First-principles data

CaHf3N4 [Cmmm]; r2SCAN; V/N: 12.1 Å^3/atom
Er2AgO4 [No. 64]; r2SCAN; V/N: 13.2 Å^3/atom
ScFeGe [No. 189]; r2SCAN; V/N: 16.4 Å^3/atom
Sm2RuGe [No. 38]; r2SCAN; V/N: 23.2 Å^3/atom
DyNiTl [No. 189]; r2SCAN; V/N: 20.2 Å^3/atom
Cd7Zn2(OH)Se2S6Cl [No. 11]; HSE06+D3; V/N: 22.4 Å^3/atom
AlCr3O6 [No. 146]; r2SCAN; V/N: 9.4 Å^3/atom
CNS2F5 [No. 2]; r2SCAN+rVV10; V/N: 14.4 Å^3/atom [measured: volume = 15.72 Å³/atom (diffraction)]
ZrRuTe [No. 62]; r2SCAN; V/N: 18.9 Å^3/atom
Ag4Cd2Al3 [No. 38]; r2SCAN; V/N: 17.6 Å^3/atom
Bi3Se2S2 [R-3m], no spin; r2SCAN+rVV10; V/N: 27.7 Å^3/atom
BeCN2 [No. 119]; r2SCAN; V/N: 9.4 Å^3/atom
Ba4Sm2Cu5TaO14 [No. 127]; r2SCAN; V/N: 14.0 Å^3/atom
PbMg15Sb8N24 [P1]; r2SCANh; V/N: 13.7 Å^3/atom
pyrochlore Nd2Pt2O7; r2SCAN; V/N: 12.9 Å^3/atom [measured: volume = 12.80 Å³/atom (diffraction)]
MoO3 (molybdic anhydride) [No. 130]; r2SCAN+U+rVV10; V/N: 13.3 Å^3/atom [measured: MoO3 (Pnma): volume = 12.69 Å³/atom (diffraction)]